First-principles data

Within harmonic phonons in HSE06 (as a correction to r²SCAN's), orthorhombic distrontium germanide (Pnma, #62) is found to have a one-dimensional root-mean-square displacement of germanium at 298 K (HSE06) of 0.1191 Å and a centroid of the Ge partial vibrational density of states (VDOS) in HSE06 of 111 cm-1.
Within PBEsol, the (21-30) surface of IrSb (P63/mmc) is found to have a workfunction of 4.86 eV.
Within Boltzmann equation in r²SCAN, Ca4MnO5 (R-3m, #166) (temperature: 300, grain: 50) (remark: without scattering by spins) is found to have an average κL at 300 K (BTE, r2SCAN) of 5.45 W/mK, a lowest directional κL at 300 K (r2SCAN, phonon BTE) of 3.46 W/mK, a lattice thermal conductivity anisotropy ratio κ_max/κ_min at 300 K (BTE, r2SCAN) of 1.86 and an average lattice thermal conductivity at 300 K for a grain size of 50 nm (r2SCAN) of 4.4 W/mK.
AgHg2GaS4 (I-42m, #121) was studied in r2SCAN, where its enthalpy of formation equals -0.42 eV atom⁻¹.
1T-titanium(IV) sulfide (P-3m1, #164) was studied in rev-vdW-DF2, where its enthalpy of formation equals -1.40 eV atom⁻¹. As measured, it has a formation enthalpy of -426.9 kJ/mol (powder, combustion calorimetry).
Within r²SCANh, AlSb3O6 (Cmc21, #36) (remark: without LO-TO splitting) is found to have a highest phonon wavenumber at q = 0 (without LO–TO splitting) of 823 cm-1.
HfZr2O (C2/c) was studied in r²SCAN+rVV10, where its bulk elastic modulus equals 148 GPa.
ordered Mg0.5Zn0.5S (Pna21, #33) (temperature: 300, bands: hse06, carriers: holes, doping: 19) was studied in phonons at Γ and the response to a field (r²SCAN+rVV10), where its total (electronic + ionic) dielectric constant passed to AMSET equals 7.3 and its effective energy of the polar optical phonons equals 47 meV.
Within HSE06, NaSnF5 (C2/c) is found to have a calculated smallest direct band-gap energy Eg,dir of 6.96 eV.
Within r2SCAN, NiRu3 (P63/mmc, #194) is found to have a signed spin polarisation of the current (majority +, minority −) of 0.00 %, an ωp,min over all directions of 5.22 eV, a maximum plasma frequency over all directions of 5.39 eV, a ρ0λ of 7.0 10⁻¹⁶ Ω m², a (ρλ)_min (best transport axis) of 6.9 10⁻¹⁶ Ω m² and a ρ × λ (worst-case axis) of 7.0 10⁻¹⁶ Ω m².
Within HSE06+D3, Zn(N3)2 (P21/c) is found to have a calculated bandgap of 5.00 eV.
Within Boltzmann equation in r²SCAN, MnIrO4 (I41md) (remark: without scattering by spins) is found to have a lattice thermal conductivity anisotropy ratio κ_max/κ_min at 300 K (BTE, r2SCAN) of 1.22, a lowest directional κL at 300 K (r2SCAN, phonon BTE) of 43.79 W/mK and an orientationally averaged κ_lat at 300 K from r2SCAN of 47.0 W/mK.
Within r²SCANh, LiNb2O5 (Cmcm, #63) is found to have a largest atom-resolved magnetic moment of 0.16 Bohr magnetons and a magnetisation μ0M of 0.00 T.
the (1 1 -1) Ba4NdIr3O12 surface (C2/m, #12) was studied in r2SCAN, where its surface energy σ equals 0.94 J/m^2.
Within HSE06, Mg3In2S6 (R3, #146) is found to have a calculated smallest direct band-gap energy Eg,dir of 2.73 eV, a calculated energy gap including spin-orbit interaction of 2.73 eV, a ρ_calc of 2.99 g/cm³ and a decomposition energy (negative if stable) of 38 meV atom⁻¹.
the (0 2 1) Y2B4C surface (Pbam, #55) was studied in r2SCAN, where its workfunction equals 3.48 eV.